Calculated properties

| Compound | Space group | System | Method | Result | lab value |
|---|---|---|---|---|---|
| Mn₃Co₆Al₂Sb | P3̄m1, No. 164 | - | PET-OMat-S (machine-learned potential) | shear modulus (VRH average) 100.0 GPa; E_Hill 255.2 GPa; C11 344.6 GPa; C12 120.3 GPa; C13 104.7 GPa; C33 357.5 GPa | - |
| B1 BaS | - | - | GGA-PBE | shear modulus (VRH average) 24.44 GPa; E_Hill 61.38 GPa; C11 90.32 GPa; C12 17.73 GPa; C44 18.66 GPa | - |
| ScInN2 | Pna21 | - | PET-OMAD-S (machine-learned potential) | shear modulus (VRH average) 42.50 GPa; E_Hill 115.5 GPa; νH 0.359; polycrystalline longitudinal sound velocity 6.058 km s⁻¹; aggregate shear-wave velocity VS 2.839 km s⁻¹; θD^el 387.7 K | - |
| ZrCoP | F-43m | - | SevenNet-0 (machine-learned potential) | shear modulus (VRH average) 43.09 GPa; E_Hill 119.0 GPa; C11 258.0 GPa; C12 119.7 GPa; C44 31.09 GPa; νH 0.380 | - |
| WC-type NbN | - | - | CHGNet 0.3.0 (machine-learned potential) | shear modulus (VRH average) 59.94 GPa; E_Hill 170.0 GPa; C11 383.6 GPa; C12 321.6 GPa; C13 277.1 GPa; C33 668.2 GPa | NbN (hexagonal): Young's modulus 480 GPa; NbN (phase not stated): shear modulus 156 GPa (isotropic average) |
| RbLiTaNbO6 | R3 | on the lattice of KLiTaNbO6 | GGA-PBEsol | shear modulus (VRH average) 29.22 GPa; E_Hill 77.51 GPa; C11 162.2 GPa; C12 7.57 GPa; C13 31.28 GPa | - |
| CsCl-type CdLa | - | - | PET-OMat-S (machine-learned potential) | shear modulus (VRH average) 9.96 GPa; E_Hill 27.69 GPa; C11 42.96 GPa; C12 41.25 GPa; C44 29.25 GPa; νH 0.390 | - |
| wurtzite InAs | P63mc | - | GFN1-xTB (tight binding) | shear modulus (VRH average) 14.69 GPa; E_Hill 40.35 GPa; C11 73.52 GPa; C12 44.42 GPa; C13 37.97 GPa; C33 90.98 GPa | InAs (F-43m): Young's modulus 76 GPa (polycrystal); InAs (zincblende, F-43m): shear modulus 31.4 GPa (isotropic polycrystal average) |
| Mn₃Fe₃GaBi | P6̄m2, No. 187 | - | PET-OMat-S (machine-learned potential) | shear modulus (VRH average) 40.99 GPa; E_Hill 101.3 GPa; C11 116.9 GPa; C12 58.73 GPa; C13 19.48 GPa; C33 146.1 GPa | - |
| YGaN₂ | Cm, No. 8 | - | MACE-MPA-0 (machine-learned potential) | shear modulus (VRH average) 35.60 GPa; E_Hill 95.84 GPa; νH 0.346; polycrystalline longitudinal sound velocity 5.369 km s⁻¹; aggregate shear-wave velocity VS 2.604 km s⁻¹; θD^el 355.2 K | - |
| Ag4Rh2HgSi | R3m | - | PET-OMAD-S (machine-learned potential) | shear modulus (VRH average) 22.38 GPa; E_Hill 63.83 GPa; C11 200.9 GPa; C12 154.7 GPa; C13 94.00 GPa; C33 214.6 GPa | - |
| LiAg7 | Fm-3m | - | GFN1-xTB (tight binding) | shear modulus (VRH average) 21.86 GPa; E_Hill 60.88 GPa; C11 112.8 GPa; C12 85.18 GPa; C44 29.73 GPa | - |
| MgCr₂Te₄ | Fd3̄m, No. 227 | at 5 GPa | GGA-PBE | shear modulus (VRH average) 16.67 GPa; E_Hill 46.38 GPa; C11 83.10 GPa; C12 64.63 GPa; C44 24.75 GPa; largest atomic spin magnetic moment 2.992 μB | - |
| Ag₃Cu₂NiSn₂ | Amm2, No. 38 | - | PET-OMat-S (machine-learned potential) | shear modulus (VRH average) 23.98 GPa; E_Hill 66.02 GPa; νH 0.377; polycrystalline longitudinal sound velocity 3.618 km s⁻¹; aggregate shear-wave velocity VS 1.610 km s⁻¹; θD^el 211.3 K | - |
| monoclinic Y₂O₃ | C2/m, No. 12 | - | MACE-MPA-0 (machine-learned potential) | shear modulus (VRH average) 62.00 GPa; E_Hill 162.6 GPa; energy relative to the Ia3̄ phase 49.53 meV/atom; νH 0.311; polycrystalline longitudinal sound velocity 6.528 km s⁻¹; aggregate shear-wave velocity VS 3.417 km s⁻¹ | Y2O3 (Ia-3): shear modulus 67 GPa, Young's modulus 181.1 GPa (polycrystal, 293 K), Poisson's ratio 0.3 (polycrystal, 99.99% dense, ultrasonic pulse-echo), longitudinal speed of sound 6.876 km/s (polycrystal, 99.99% dense, ultrasonic pulse-echo), transverse speed of sound 3.712 km/s (polycrystal, 99.7% dense, ultrasonic) |
| PtCo3GeSi3 | R3 | - | PET-OMat-S (machine-learned potential) | shear modulus (VRH average) 67.04 GPa; E_Hill 180.0 GPa; C11 281.5 GPa; C12 146.6 GPa; C13 136.4 GPa; C33 314.2 GPa | - |